NbAlO4 (P2_1); DFT (PBEsol); m_e*: 2.49 mₑ
Mg3Al3InSc2O12 (Cm), (001)-plane biaxial strain: +0.5%; DFT (r2SCAN); maximum first-shell bond length around oxygen: 2.190 Å; ε_⊥ (normal to the (001) plane): -0.435 %
Cu2TaZr (P4mm), (001)-plane biaxial strain: +2%; DFT (PBEsol); ε_⊥ (normal to the (001) plane): -3.309 %
wüstite (FeO); DFT-LDA; net magnetic moment μ: 2.00 μB per atom
ordered Hg0.125Zn0.875Te (Pm), (010)-plane biaxial strain: +3%; DFT (r2SCAN); maximum first-shell bond length around zinc: 2.737 Å; ε_⊥ (normal to the (010) plane): -1.983 %
GaIn2Sb3 (P3m1), (0001)-plane biaxial strain: +2%; DFT (PBEsol); lattice parameter a: 4.607 Å; c: 10.95 Å; calculated density: 5.484 g cm⁻³; mean nearest-neighbour (NN) spacing: 2.757 Å; shortest Sb–X distance (X in the first shell): 2.658 Å; maximum first-shell bond length around antimony: 2.828 Å
RuSi (P2_13), same cell size and shape as FeSi; hybrid DFT (HSE06) (remark: doubtful: the step to a band edge, which was taken from another method's bands, may not hold here); calculated bandgap energy: 0.41 eV
ordered In0.5Ga0.5Se, 2D form, uniaxially strained by +2% along a shortest lattice vector; DFT-LDA; strain-induced change in total energy: 2.400 meV atom⁻¹; 2D uniaxial stress σ (positive in tension): 1.186 N/m
La8O8STe3 (P4/mmm); DFT (PBEsol); m_e*: 0.84 mₑ
fcc Ir (Fm-3m); DFT-LDA; atomic volume: 13.8 Å³/atom [lab value: volume = 14.15 Å³/atom (diffraction)]
ZrI4 (C2/c), -1.5% biaxial strain in the (001) plane; PBE+D3(BJ); maximum first-shell bond length around zirconium: 3.019 Å; ε_⊥ (normal to the (001) plane): 0.639 %
NbTiSr2O6 (P4/mmm); TPSS; electronic DOS in a window of about ±0.2 eV centered on the Fermi energy: 0.219 states/eV per atom
MoTi (Pm-3m); DFT (PBE); atomic volume: 15.8 Å³/atom
AlGa5N6 (Cm), (001)-plane biaxial strain: +2.4%; DFT (PBE); atomic volume: 12.0 Å³/atom
Al3AsSb2 (I-4m2); SCAN; m_e*: 0.17 mₑ
ordered Ga0.25Sc0.25Al0.25In0.25N (Cm); DFT (PBE); calculated density: 6.067 g cm⁻³; mean nearest-neighbour (NN) spacing: 2.146 Å; lattice parameter a: 10.35 Å; unit-cell edge length b: 3.127 Å; c: 5.366 Å; β (conventional cell): 99.92 degrees
LiY3Pd2Hg2 (R-3m); PET-OMat-S (machine-learned potential) (remark: without LO-TO splitting); highest Γ-point phonon frequency: 334 cm-1
Hf3GeO8 (P4/mmm); DFT (r2SCAN); atomic volume: 10.4 Å³/atom
NiCoFe (P3m1); DFT (r2SCAN); electronic DOS in a window of about ±0.2 eV centered on the Fermi energy: 0.954 states/eV per atom; avg. Fermi velocity v_F: 3.070 10⁵ m/s; electron spin polarization in an energy window around E_F: -71.77 %; maximum local spin moment: 2.889 μB
ordered In0.5Ga0.5As0.5Sb0.5 (Pmm2); DFT (PBE); lattice parameter a: 4.355 Å; unit-cell edge length b: 4.388 Å; c: 6.225 Å; calculated density: 5.322 g cm⁻³; mean nearest-neighbour (NN) spacing: 2.623 Å
NiLu2Si3 (P-6m2); DFT (PBEsol); formation energy: -0.69 eV/atom
Ru2MoTi (P4/mmm), same cell size and shape as TiNbRu2; PET-MAD-S 1.6 (machine-learned potential); wavenumber of the lowest-lying optical phonon at the Brillouin zone centre (negative if imaginary): 116.9 cm-1
ordered Zr0.5Ti0.5S2 (P3m1), same cell size and shape as ZrSnS4; DFT (PBE); calculated bandgap energy: 0.35 eV
TiSiO4 (I-4), (110)-plane biaxial strain: -0.5%; rigid-ion Morse (force field); atomic volume: 20.0 Å³/atom